Computed values

| Crystal | Symmetry | System | measured | Theory | Bulk modulus [GPa] |
|---|---|---|---|---|---|
| B1 PbSe | - | - | bulk modulus = 47.9 GPa (rock salt, 298 K, high-pressure neutron powder diffraction) | DFT-PBE | 47 |
| CsCdCl₃ | #160 | on the lattice of CsGeCl3 | - | DFT (LDA) | 42 |
| Fe2PtCo | Pmm2 | - | - | PET-OMat-S (machine-learned potential) | 138 |
| SnZrSe₃ | #160 | - | - | SevenNet-l3i5 (machine-learned potential) | 47 |
| InPO₄ | #152 | - | InPO4 (Cmcm): bulk modulus = 97 GPa (powder, synchrotron XRD in a diamond anvil cell) | SevenNet-0 (machine-learned potential) | 22 |
| ZrGeSi₂O₈ | #5 | - | - | SevenNet-0 (machine-learned potential) | 8 |
| In₄AlAsSb₄ | #160 | - | - | PET-OMAD-S (machine-learned potential) | 47 |
| ordered HfS₁.₇₅Se₀.₂₅ | #156 | - | - | PBE+D3(BJ) | 38 |
| Ga₂NAs | #156 | on the lattice of Ga2NP | - | DFT-PBEsol | 131 |
| cubic WO₃ | - | - | WO3 (P21/c): bulk modulus = 27 GPa | DFT-PBEsol | 247 |
| Cs₂NaAlF₆ | #225 | - | - | CHGNet 0.3.0 (machine-learned potential) | 44 |
| TaV₂N₃ | #187 | - | - | PET-OMat-S (machine-learned potential) | 338 |